Simulation summary

DFT-PBEsol run on hexagonal Ca3Ag3Sb2P (P-62m, No. 189) finished: PBEsol (∂P/∂T)_V at 300 K = 3.55 MPa/K
r2SCAN+rVV10 run on rhombohedral Zn3SbBr3 (R3m, No. 160) finished: crystallographic density Dx = 4.71 g/cc, energy relative to competing phases = 124 meV per atom, cohesion energy = 2.30 eV per atom
r2SCAN+rVV10 run on monoclinic Tl2Hg3Se4 (C2/c, No. 15) finished: formation energy = -0.33 eV per atom
r2SCAN+rVV10 with independent particles and G0W0's gap, where absorption reaches 1 per μm run on trigonal Nb3TeBr7 (P3m1, No. 156) finished: absorption onset (α = 1 μm⁻¹) = 1.48 eV
DFT-r2SCAN run on cubic YAg2Cd (Fm-3m, No. 225) finished: cell volume per atom = 20.9 A^3/atom
DFT-PBE run on orthorhombic La2YbPd2 (Cmmm, No. 65) finished: crystallographic density Dx = 7.70 g/cc, energy relative to competing phases = 31 meV per atom, cohesion energy = 4.17 eV per atom, electronic DOS g(EF) = 0.90 per eV per atom
DFT-r2SCAN run on Th6PtAu2 (P-62m) finished: crystallographic density Dx = 13.31 g/cc, energy relative to competing phases = 39 meV per atom, cohesion energy = 5.91 eV per atom, electronic DOS g(EF) = 1.10 per eV per atom
r2SCAN, for the best-conducting or the mean polarisation run on NaSrNiGe (Cmcm) finished: lowest plasmon resonance energy (max-conductivity or avg. polarization) = 4.56 eV
DFT-HSE06 run on hexagonal LiMnN2 (P6_3/mmc, No. 194) finished: theoretical Eg = 1.00 eV
isotropic Eliashberg theory in PBEsol run on tetragonal Y2AsTe3 (P-4m2, No. 115) finished: superconducting critical temperature Tc from the isotropic Eliashberg equations = 0.0 K
DFT-r2SCAN run on tetragonal BaAg2Zn (P4mm, No. 99) finished: cell volume per atom = 26.7 A^3/atom
r2SCAN+rVV10 run on TbThPbBi (F-43m) finished: cell volume per atom = 29.4 A^3/atom
phonons alone in r2SCAN, at 300 K run on CsCaPd2H4 (P4/mmm) finished: r2SCAN electron mean free path at 300 K = 29.2 nm
DFT-r2SCAN run on Li4Ba3Sb4 (Immm) finished: total magnetic moment per atom = 0.00 Bohr magnetons per atom
DFT-r2SCAN run on cubic RhZn (Pm-3m, No. 221) finished: cell volume per atom = 13.3 A^3/atom
linear response in PBEsol run on tetragonal TiW2 (I4/mmm, No. 139) finished: electron-phonon coupling constant = 0.55
DFT-r2SCAN run on cubic SrCaNH (F-43m, No. 216) finished: crystallographic density Dx = 3.33 g/cc, energy relative to competing phases = 17 meV per atom, cohesion energy = 3.59 eV per atom
DFT-PBEsol run on PdCuZn2 (Fm-3m) finished: total magnetic moment per atom = 0.00 Bohr magnetons per atom
DFT-PBEsol run on ZrIn2 (Cmmm) finished: electrical resistivity of a square nanowire 8 nm wide at 300 K = 37.5 uOhm cm
r2SCAN+D4 run on h-BN (P63/mmc) finished: lowest optical phonon frequency = 50 cm^-1, top of the phonon spectrum at Γ with the LO–TO correction applied = 1625 cm^-1, total hyperbolic bandwidth = 318 cm^-1
r2SCAN, of the electrons alone, at long wavelengths run on monoclinic Sr(SCN)2 (C2/m, No. 12) finished: refractive index anisotropy (Δn) = 0.510, n = 1.815
r2SCAN+rVV10 run on LiBeSnF7 (P21/c) finished: low-frequency dielectric constant = 3.6
r2SCAN with spin-orbit coupling run on Cs2ZnSiTe4 (C2) finished: r2SCAN+SOC band gap = 1.79 eV
DFT-r2SCAN run on fluorite HfH2 (Fm-3m, No. 225) finished: crystallographic density Dx = 11.53 g/cc, energy relative to competing phases = 13 meV per atom, cohesion energy = 4.20 eV per atom, electronic DOS g(EF) = 0.44 per eV per atom [experimental value: HfH2 (tetragonal, I4/mmm): density 11.4 g/cm³ (298 K)]
DFT-r2SCAN run on rhombohedral ReSi2CN3 (R3m, No. 160) finished: high-frequency dielectric constant = 7.26
r2SCAN+rVV10 run on OsSb2 (Pnnm) finished: crystallographic density Dx = 11.19 g/cc, energy relative to competing phases = -64 meV per atom, cohesion energy = 4.79 eV per atom [experimental value: density 11.31 g/cm³ (loellingite)]
DFT-r2SCAN run on tetragonal HfCuSiP (P4/nmm, No. 129) finished: 300 K resistivity of 8-nm-wide square nanowires calculated with the r²SCAN functional = 44.4 uOhm cm
DFT-r2SCAN run on monoclinic AgTeS (P2/m, No. 10) finished: total magnetic moment per atom = 0.00 Bohr magnetons per atom
DFT-r2SCAN run on B2 RuGa (Pm-3m, No. 221) finished: cell volume per atom = 13.5 A^3/atom [experimental value: volume 13.64 Å³/atom (diffraction)]
r2SCAN+rVV10 run on tetragonal Ca(SCN)2 (P4_2/nmc, No. 137) finished: cell volume per atom = 18.1 A^3/atom [experimental value: Ca(SCN)2 (C2/c): volume 17.37 Å³/atom (diffraction)]
DFT-HSE06 run on K3Be2F7 (C2221) finished: theoretical Eg = 9.27 eV
r2SCAN+rVV10 run on YBiSe (P4/nmm), wavelength: 633, thickness: 10 finished: lowest of the three principal plasma energies = 0.55 eV, reflectance R at λ = 633 nm = 33 %, −ε′/ε″ (633 nm) = 0.00, CIELAB L* = 68, a* = -7, yellowness (b*) = 2